First-principles data

Within PBEsol, hexagonal InMnO3 (No. 194) (remark: not the ground state) is found to have a net magnetic moment μ of 0.74 μB per atom. Within PET-OMat-S (machine-learned potential), orthorhombic In2Al2SbAsP2 (No. 25) (3/3 superlattice) is found to have a formation enthalpy of -0.29 eV per atom. Within LDA, a sheet of Si3H (two layers, parallel, H over a hollow) is found to have a VBM depth below vacuum of 4.74 eV. InGa3As2SbP (Pm) (1 + 1 superlattice) was studied in PET-OMAD-S (machine-learned potential), where its formation enthalpy equals -0.20 eV per atom. Within PBEsol, monoclinic ordered InI0.5Br0.5 (No. 12) (2/2 superlattice) is found to have an electron effective mass m* of 0.19 m_e. rock-salt HgO (No. 225) was studied in PBEsol, where its average volume per atom equals 14.1 Å³/atom. Experiment gives HgO (Imm2) a volume of 16.13 Å³/atom (diffraction). Within rSCAN, an isolated sheet of VS2 (remark: doubtful: it includes the strain energy of another functional's geometry) is found to have a formation enthalpy of -1.04 eV per atom. tetragonal MnNi3Al4 (No. 123) was studied in PBEsol, where its density of electronic states g(E) within roughly 0.4 eV on either side of the Fermi level equals 0.472 states/eV per atom, its electron spin polarization in an energy window around E_F equals -13.93 % and its largest single-site spin moment (m_max) equals 2.035 μ_B. tetragonal HfTiV2C2N2 (No. 123) (1/1 superlattice) was studied in PBEsol, where its formation enthalpy equals -1.05 eV per atom. cubic ordered SrTe0.25Se0.75 (No. 221) was studied in PBE, where its average volume per atom equals 33.0 Å³/atom. Within rev-vdW-DF2, an isolated sheet of WSeTe (bilayer, parallel stacking, Se over Te) (remark: doubtful) is found to have an electron affinity of 3.40 eV. Y4SbBi3 (Pm-3m) was studied in PBE, where its average volume per atom equals 31.2 Å³/atom.